Calculations on LaNi2SnSi(100) (space group No. 107) (6.4 Å slab) with r2SCAN yield an electron work function of 3.59 eV.
With PBE, we obtain for LaCo2Ge2(101) (space group No. 139) (11.4 Å slab) an electron work function of 4.39 eV.
Calculations on hcp Re(11-20) (space group No. 194) (6.9 Å slab) with PBE yield an electron work function of 4.71 eV. In experiments on the (11-20) surface of Re (P63/mmc), the work function is 5.08 eV (single crystal, (11-20) face, clean surface, field emission).
With PBE, we obtain for the (10-11) surface of trigonal Te (space group P3121) (19.2 Å film) an electron work function of 4.57 eV. When Te (P3121) is measured, the work function is 4.95 eV.
With LDA, we obtain for a slab model of the (110) surface of AgCuAl2 (about 8 Å thick, with palladium in place of the outermost silver) an electron work function of 4.73 eV.
With r2SCAN, we obtain for the (110) surface of full-Heusler NbFe2Al (space group Fm-3m) (6.3 Å film) (remark: doubtful) an electron work function of 4.55 eV.
With r2SCAN, we obtain for GeSiCSn(11-20) (space group No. 160) (5.7 Å slab) an electron work function of 4.96 eV.
With PBEsol, we obtain for ordered WGe0.5Si1.5(010) (space group No. 38) (4.6 Å slab) an electron work function of 4.67 eV.
With optB88-vdW, we obtain for Ag2Cd(100) (space group No. 71) (9.1 Å slab) an electron work function of 4.06 eV.
With PBE, we obtain for NbMo2(0001) (space group No. 164) (8.4 Å slab) an electron work function of 3.94 eV.
Calculations on the (10-10) surface of Mg2PtSi (space group P63/mmc) (3.7 Å film) with PBEsol yield an electron work function of 3.37 eV.
With PBE, we obtain for the (100) surface of LaCu2Si2 (space group I4/mmm) (8.2 Å film) an electron work function of 3.84 eV.